compound & symmetry & case & expt. & theory & remark & cell volume per atom [Å³/atom] \\
\hline
Nb2W3Al & R-3m & - & - & HSE12s & - & 16.7 \\
Cu3AuSn4Sb4 & P-43m & - & - & r2SCAN & - & 23.9 \\
ordered Ta0.5Nb0.5As & Imm2 & - & - & PET-OMAD-S (machine-learned potential) & - & 17.1 \\
IrRh3 & Pmmm & - & - & LDA & - & 13.4 \\
TiGeO4 & I-4m2 & - & - & PBEsol & - & 11.0 \\
NaLi2BN2 & I4/mmm & - & - & PET-OMAD-S+D3(BJ) (machine-learned potential) & - & 10.0 \\
In4Al3P4Sb3 & R3m & - & - & PET-MAD-S 1.6 (machine-learned potential) & - & 27.1 \\
BaAl2H2 & P-3m1 & - & - & PBEsol & - & 17.6 \\
Cu2Al & P4/nmm & - & - & AM05 & - & 13.2 \\
ZrNbGa & I4/mmm & - & - & HSE12s & - & 18.8 \\
Ge5Sn & P-3m1 & - & - & PET-OMAD-S (machine-learned potential) & - & 24.7 \\
AlRh6Si4 & P-6m2 & - & - & r2SCAN & - & 13.9 \\
CrMn2Ga & Fm-3m & +2.4% biaxial strain in the (001) plane & - & PET-OMat-S (machine-learned potential) & - & 12.2 \\
Cu4Si & I4/m & +1.5% uniaxial strain along [001] & - & OFR2 & - & 11.5 \\
CaGe4O9 & C2 & +0.5% biaxial strain in the (010) plane & - & rigid-ion Morse (force field) & - & 12.9 \\
B4P3Sb & P3m1 & +1% uniaxial strain along [1-100] & - & PBEsol+D3(BJ) & - & 12.8 \\
MnCo5P & P4/mmm & - & - & HSE06 & doubtful & 12.6 \\
A15 Mo3Pt & - & - & volume = 15.50 Å³/atom (diffraction) & LDA & - & 14.9 \\
Na2TlBiIBr5 & P1 & - & - & r2SCAN & - & 35.4 \\
ordered Ga0.75Al0.25As0.25Sb0.75 & Pmm2 & - & - & HSE06 & - & 27.4 \\
ordered Ge0.5Si2.5C & Amm2 & at 4.5 GPa & - & GFN1-xTB (tight binding) & - & 15.9 \\
Al2STe2 & Imm2 & - & - & r2SCAN & doubtful: two programs disagree under PBEsol & 29.6 \\
ordered Al0.5In0.5N & P-4m2 & - & - & r2SCAN+D4 & - & 12.7 \\
TaNbWCu3 & Pm & - & - & SG4 & - & 14.2 \\
cubic indium mononitride & - & -1.6% biaxial strain in the (001) plane & unstrained InN (P63mc): volume = 15.39 Å³/atom (diffraction) & PET-OMat-S+D3(BJ) (machine-learned potential) & - & 15.6 \\
YLu5WO12 & P1 & - & - & r2SCAN & - & 12.9 \\
tungsten dinitride & Fd-3m & +1.2% biaxial strain in the (001) plane & unstrained WN2 (R-3m): volume = 13.18 Å³/atom (diffraction) & r2SCAN & - & 26.0 \\
TaRuAgCu & Pmmm & - & - & r2SCAN+rVV10 & - & 14.7 \\
Al2B6N5P3 & P3m1 & - & - & PBEsol & - & 9.2 \\
Pb3S2Se & C2/c & -2.4% biaxial strain in the (001) plane & - & r2SCAN+rVV10 & - & 26.5 \\
cobalt monoboride & Pnma & -1.5% biaxial strain in the (010) plane & unstrained CoB (Pnma): volume = 7.86 Å³/atom (diffraction) & HSEsol & - & 7.2 \\
CsK2Br3 & Immm & - & - & r2SCAN & - & 40.6 \\